{"compound": "HfCd₂O₄", "space_group": "Pbam", "method": "SevenNet-l3i5 (machine-learned potential)", "V/N [Å³ per atom]": 13.4}
{"compound": "InB₇N₈", "space_group": "Cmm2", "system": "at 8 GPa", "method": "rev-vdW-DF2", "a [angstrom]": 5.298, "b [angstrom]": 11.36, "c [angstrom]": 4.554, "crystallographic density D_x [g/cm^3]": 3.665, "average nearest-neighbor distance [angstrom]": 1.485, "shortest center-to-vertex distance in the In coordination polyhedron [angstrom]": 1.857}
{"compound": "Cu₅Ag₂Mn₃", "space_group": "P4/mmm", "method": "DFT-PBEsol", "electronic density of states near the Fermi level (within about 0.2 eV) [states/eV per atom]": 0.596, "spin polarization P close to the Fermi level [%]": -53.70, "maximum atom-resolved spin moment [μB]": 3.326}
{"compound": "indium(III) arsenide", "system": "under biaxial strain of -2.4% in the (001) plane", "method": "PET-OMAD-S+D3(BJ) (machine-learned potential)", "remark": "without LO-TO splitting", "ω_max(Γ) [cm-1]": 228, "measured": "unstrained InAs (zinc blende, F-43m): highest zone-centre phonon 217.3 cm⁻¹ (300 K, Raman)"}
{"compound": "InSc₂N₃", "space_group": "C2/m", "system": "under biaxial strain of -0.8% in the (001) plane", "method": "PET-OMAD-S (machine-learned potential)", "elastic strain energy [meV atom⁻¹]": 1.848, "average of the two in-plane principal stresses (tension taken as positive) [GPa]": -3.216}
{"compound": "TlIr₂Li", "space_group": "P6₃/mmc", "system": "at the lattice parameters of LiCo₂Tl", "method": "DFT-PBEsol", "electronic density of states near the Fermi level (within about 0.2 eV) [states/eV per atom]": 0.817}
{"compound": "Li3TaO4", "space_group": "Pmn21", "system": "+1% uniaxial strain along [001]", "method": "rSCAN", "theoretical E_g [eV]": 6.02, "measured": "unstrained Li3TaO4 (alloy, Fm-3m): band gap 4.65 eV"}
{"compound": "Zn₃Cd₂MgO₆", "space_group": "Cm", "method": "DFT-PBEsol", "theoretical direct band gap [eV]": 0.471}
{"compound": "SnPdCe", "space_group": "F4̄3m", "method": "DFT-PBEsol", "formation enthalpy [eV atom⁻¹]": -0.77}
{"compound": "V9W4As", "space_group": "P63/mmc", "method": "DFT-PBE", "total magnetic moment per atom [μB/atom]": 0.00}
{"compound": "NaSi2N3", "space_group": "Cmc21", "system": "+3.38% shear strain between [100] and [001]", "method": "HSE06@PBE", "theoretical E_g [eV]": 5.71}
{"compound": "Al₂RhRu", "space_group": "P4/mmm", "system": "+1% uniaxial strain parallel to [110]", "method": "MACE-MPA-0 (machine-learned potential)", "lowest optical phonon frequency at Γ (imaginary shown as negative) [cm-1]": 131.1}
{"compound": "ordered Cd₀.₅Zn₀.₅Te", "space_group": "R3m", "method": "bond-order (force field)", "VRH shear modulus G [GPa]": 18.94, "isotropic Young's modulus in the Voigt–Reuss–Hill (VRH) scheme [GPa]": 49.86, "relative energy vs. the P3m1 polymorph [meV atom⁻¹]": -0.49, "Poisson's ratio (Hill)": 0.316, "polycrystalline longitudinal sound velocity [km s⁻¹]": 3.468, "speed of sound (shear waves, polycrystal) [km s⁻¹]": 1.797}
{"compound": "rutile magnesium difluoride", "space_group": "P4₂/mnm", "system": "under biaxial strain of +1.5% in the (001) plane", "method": "DFT-PBE", "theoretical E_g [eV]": 6.74, "measured": "unstrained MgF2 (P42/mnm): band gap 12.0 eV"}
{"compound": "GaSc₅N₆", "space_group": "P2/m", "system": "at the lattice parameters of Sc₅InN₆", "method": "HSE03", "theoretical E_g [eV]": 1.18}
{"compound": "3R-MoS2", "space_group": "R3m", "method": "SevenNet-l3i5+D3(BJ) (machine-learned potential)", "V/N [Å³ per atom]": 17.3, "measured": "volume 17.68 Å³/atom (diffraction)"}
{"compound": "HfWN2", "space_group": "P-6m2", "system": "+1.2% uniaxial strain along [0001]", "method": "CHGNet 0.3.0 (machine-learned potential)", "V/N [Å³ per atom]": 11.1}
{"compound": "hexagonal diamond Si", "space_group": "P63/mmc", "method": "HSE06@PBE", "theoretical direct band gap [eV]": 1.681, "measured": "Si (Fd-3m): smallest direct gap 3.48 eV"}
{"compound": "ZnPb₃S₄", "space_group": "R3̄m", "method": "DFT-PBE", "a [angstrom]": 4.075, "c [angstrom]": 40.42, "crystallographic density D_x [g/cm^3]": 6.985, "average nearest-neighbor distance [angstrom]": 2.859}
{"compound": "Mo₃NbAs₄", "space_group": "Pm", "system": "under biaxial strain of -0.5% in the (001) plane", "method": "PET-MAD-S 1.6 (machine-learned potential)", "V/N [Å³ per atom]": 16.7}
{"compound": "HfCe₂O₆", "space_group": "P3̄m1", "method": "DFT-PBEsol", "formation enthalpy [eV atom⁻¹]": -3.47}
{"compound": "K2PbAs2", "space_group": "Ibam", "method": "rev-vdW-DF2", "theoretical E_g [eV]": 0.39}
{"compound": "WNbTe₄", "system": "ultrathin sheet, both in-plane lattice constants changed by +3%", "method": "PET-OMat-S (machine-learned potential)", "lowest optical phonon frequency at Γ (imaginary shown as negative) [cm-1]": 64.23}
{"compound": "BiSbSe₃", "system": "ultrathin sheet, uniaxially strained by +2% along a shortest lattice vector", "method": "DFT-PBEsol", "theoretical direct band gap [eV]": 0.969}
{"compound": "C54 TiGe2", "space_group": "Fddd", "system": "+4.5% shear strain between [001] and [010]", "method": "DFT (LDA)", "electronic density of states near the Fermi level (within about 0.2 eV) [states/eV per atom]": 0.359}
{"compound": "vanadium dichloride", "space_group": "C2/m", "system": "under biaxial strain of +0.75% in the (001) plane", "method": "PBE+D3(BJ)", "V/N [Å³ per atom]": 20.3}
{"compound": "ordered GaP₀.₂₅As₀.₂₅Sb₀.₅", "space_group": "Pm", "system": "+1.2% uniaxial strain parallel to [100]", "method": "DFT-PBE", "maximum distance from P to its first-shell neighbors [angstrom]": 2.474, "average transverse strain [%]": -0.351}
{"compound": "WVC2", "space_group": "Pmm2", "system": "+3% biaxial strain in the (001) plane", "method": "DFT-PBE", "theoretical E_g [eV]": 0.00}
{"compound": "CuZr", "space_group": "Pm-3m", "system": "-1% uniaxial strain along [110]", "method": "DFT-PBEsol", "V/N [Å³ per atom]": 16.8}
{"compound": "Al₆SbAs₅", "space_group": "P3m1", "method": "GFN1-xTB (tight binding)", "remark": "without LO-TO splitting", "ω_max(Γ) [cm-1]": 410}
{"compound": "cubic cesium lead trifluoride", "system": "+1% uniaxial strain parallel to [111]", "method": "DFT (LDA)", "theoretical direct band gap [eV]": 2.198}
{"compound": "Ru2PtNiGe4", "space_group": "Pm", "method": "MACE-MPA-0+D3(BJ) (machine-learned potential)", "remark": "without LO-TO splitting", "ω_max(Γ) [cm-1]": 264}